DFT-PBEsol predicts that hexagonal ordered Si0.5Ge0.5 (P-6m2) (+2.4% biaxial strain in the (0001) plane) has a cell volume per atom of 22.1 Å^3/atom. DFT-PBEsol predicts that Rb2SiF6 (Fm-3m) has a cell volume per atom of 16.5 Å^3/atom. PET-OMAD-S (machine-learned potential) predicts that cubic SrF2 (Fm-3m) (-0.75% biaxial strain in the (110) plane) has a cell volume per atom of 15.8 Å^3/atom. Experimentally, unstrained SrF2 (Fm-3m) has a volume of 16.26 Å³/atom (diffraction). DFT (LDA) gives tetragonal AuTa (P4/mmm) a cell volume per atom of 16.7 Å^3/atom. PET-MAD-S 1.6+D3(BJ) (machine-learned potential) predicts that Al2NP (R3m) has a cell volume per atom of 14.7 Å^3/atom. DFT (r2SCAN) gives NiAs-type NiTe a cell volume per atom of 18.3 Å^3/atom. Experiment gives it a volume of 18.15 Å³/atom (diffraction). DFT-PBEsol predicts that tetragonal Na2PtH4 (I4/mmm) has a cell volume per atom of 12.8 Å^3/atom. When it is measured, the volume is 13.49 Å³/atom (diffraction). MACE-MPA-0 (machine-learned potential) gives rhombohedral InAlO3 (R3m) (-1.2% biaxial strain in the (0001) plane) a cell volume per atom of 11.1 Å^3/atom. DFT-PBEsol gives cubic ordered RbI0.75Br0.25 (Pm-3m) a cell volume per atom of 46.6 Å^3/atom. DFT (LDA) gives zinc-blende BeSe (F-43m) (-0.75% uniaxial strain along [111]) a cell volume per atom of 16.4 Å^3/atom. DFT-PBE gives hexagonal ordered Ta0.5Nb0.5Co3 (P-6m2) a cell volume per atom of 12.0 Å^3/atom. DFT-PBE predicts that c-BAs (-1.2% biaxial strain in the (111) plane) has a cell volume per atom of 13.7 Å^3/atom. Experimentally, unstrained BAs (F-43m) has a volume of 13.63 Å³/atom (diffraction). PET-OMAD-S (machine-learned potential) gives face-centered cubic Li a cell volume per atom of 20.2 Å^3/atom. Experimentally, it has a volume of 21.35 Å³/atom (diffraction). DFT-PBE predicts that trigonal AgAlS2 (P3m1) (+1.5% uniaxial strain along [0001]) has a cell volume per atom of 18.8 Å^3/atom. Experiment gives unstrained AgAlS2 (P3m1) a volume of 18.14 Å³/atom (diffraction). SevenNet-0 (machine-learned potential) predicts that fergusonite LaNbO4 (C2/c) (remark: doubtful) has a cell volume per atom of 14.5 Å^3/atom. When it is measured, the volume is 13.85 Å³/atom (diffraction). DFT (r2SCAN) predicts that 211 MAX phase Nb2AlC (+3.6% uniaxial strain along [0001]) has a cell volume per atom of 14.8 Å^3/atom.